MgZn2S3 in Cm, neutral Zn vacancy (V_Zn) (site 2 of 4), cell size N_atoms = 36 by GGA-PBE => average nearest-neighbor outward relaxation at the defect site 0.091 Å, max. displacement of host atoms 0.140 Å
rocksalt GdN by GGA-PBE => magnetic moment 3.50 Bohr magnetons per atom; vs experiment: saturation moment per atom 3.3 μB (0 K)
PdCo3Si8 in Cmmm by r2SCAN+rVV10 => near-Fermi-level density of states (DOS, window half-width ≈ 0.4 eV) 0.238 states/eV per atom
InGa2P3 in P3m1, (11-20) surface, 3.9 Å film by PBE+D3(BJ) => electron affinity χ 3.49 eV
(010)-oriented Ba2LaTaO6 surface in C2/m, 12.1 Å thick by GGA-PBE => E_surf 1.08 J m⁻²
HfTiO4 in Pmc21, Nb substituting for Ti, 1 in 4 by PBE0 (remark: doubtful) => net magnetic moment of the simulation cell (spin only) 0.500 Bohr magnetons, largest atomic spin magnetic moment 0.140 Bohr magnetons
In5GaTe2Se4, two-dimensional structure by HSE06@PBE => computed energy band gap 2.11 eV
InAlN2, (010)-cut slab, ca. 12 Å thick, in the ordered crystal's own setting by HSE06@PBE => electron affinity χ 3.91 eV
HfZrWMo3 in R3m by optB88-vdW => near-Fermi-level density of states (DOS, window half-width ≈ 0.4 eV) 0.565 states/eV per atom
Fe2AsCl in P4mm, sheet, 2 layers by rev-vdW-DF2 => near-Fermi-level density of states (DOS, window half-width ≈ 0.2 eV) 0.506 states/eV per atom, spin polarization near EF 31.80 %, largest atomic spin magnetic moment 2.311 Bohr magnetons
Y3InAlN5 in Imm2 by GGA-PBEsol => harmonic mean of the directional hole effective masses 0.502 m₀
In3AlGa2N6 in P31m by GGA-PBEsol => harmonic mean of the directional hole effective masses 0.251 m₀, isotropic shear modulus μ (Hill approximation) 72.51 GPa, isotropic Young's modulus in the Voigt–Reuss–Hill (VRH) scheme 188.5 GPa, highest zone-center phonon frequency of the computed cell 691.6 cm-1, ΔE_mix vs. P3m1 InGaN2 and P3m1 InAlN2 -0.703 meV/atom
ZrSiS in P4/nmm, Hf substitutional on Zr (Hf_Zr), 1-in-8 doping, with -2.4% equibiaxial strain parallel to (001) by GGA-PBE => computed energy gap between occupied and unoccupied states 0.000 eV
CoAuCuIn in F-43m by MACE-MPA-0 (machine-learned potential) => V/N 15.4 Å3/atom
GeSi5N8 in R-3m, neutral N vacancy (V_N) (next to 4 Si), 28-atom supercell, referenced to the pure elements by GGA-PBE (remark: doubtful: it includes the strain energy of another functional's geometry) => E_f 4.97 eV
zabuyelite (Li2CO3) in C2/c, neutral O vacancy (V_O) (3-fold site), 36-atom supercell, referenced to the pure elements by GGA-PBE => E_f 4.88 eV
(10-10)-oriented Nb2C surface in P-3m1, 10.9 Å thick by GGA-PBE => E_surf 3.03 J m⁻²
Hf2TiC3 in Immm, N substitutional on C (N_C) (site 1 of 2), 16.7% N substitution by GGA-PBEsol => unit-cell parameter a 3.185 Å, unit-cell parameter b 4.497 Å, c-axis lattice parameter 9.536 Å, average of the 6 shortest interatomic distances from the doping site 2.252 Å, change in cell volume per atom -1.018 %
corundum V2O3 in R-3c by PBE+D2 => largest atomic spin magnetic moment 0.820 Bohr magnetons; vs experiment: ordered moment 1.2 μB (for V)
BN in P-6m2, sheet, 2 layers by HSE06@PBE => computed energy band gap 5.71 eV; vs experiment: BN (P-6m2): optical gap 6.1 eV (film, 1 layer, 10 K, deep-UV reflectance and photoluminescence)
TaMo3S8 in Imm2 by vdW-DF2 => ΔEf -1.07 eV per atom
CuAgIn2Se4 in I-4 by DFT-LDA => B0 64 GPa
InGaAl2O6 in Cm by GGA-PBE => conduction-band effective mass 0.28 m₀
Os2CrFeSb6As2 in Cm by GGA-PBE (remark: doubtful) => ΔEf 0.07 eV per atom
BiSbSeSTe, two-dimensional structure by GGA-PBEsol => unit-cell parameter a 4.091 Å, average nearest-neighbor distance 2.785 Å, thickness t measured between outermost atomic centres 7.283 Å, average distance d_avg from Se to the 3 nearest atoms 2.831 Å, average distance d_avg from S to the 3 nearest atoms 2.705 Å
half-Heusler HfNiSi by PW91 => V/N 16.2 Å3/atom
(110)-oriented Hf2ZrTi2N5 surface in I4/mmm, 4.4 Å thick by GGA-PBEsol => E_surf 1.63 J m⁻²
CuPt-ordered InGaSb2 in R3m, (11-20) surface, 11.2 Å film by r2SCAN+D4 => electron affinity χ 3.98 eV
umangite (Cu3Se2), (100)-oriented surface, 6.2 Å thick by vdW-DF2 => near-Fermi-level density of states (DOS, window half-width ≈ 0.2 eV) 0.749 states/eV per atom
open-framework Si (Si24), (001)-oriented surface, 19.1-Å-thick slab passivated with hydrogen by GGA-PBE => ionization potential (IP) 4.41 eV
(110)-oriented chalcopyrite AgGaS2 surface in I-42d, 7.9 Å thick by DFT-LDA => electron affinity χ 4.47 eV
(010)-oriented NbRu3Al2 surface in Cmmm, 12.7 Å thick by GGA-PBEsol => E_surf 2.41 J m⁻²